DFT results

Compound & Space group & Functional & Volume per atom [A^3/atom] & measured \\
\hline
Ti4InGa & C2/m & GGA-PBEsol & 16.8 & - \\
SrAs2Se3S & P1 & TM & 27.4 & - \\
UPb2TeO8 & P2_1/c & LDA+U & 14.3 & volume = 14.77 Å³/atom (296 K, diffraction) \\
LaSeO & Cmce & SevenNet-l3i5 (machine-learned potential) & 21.1 & - \\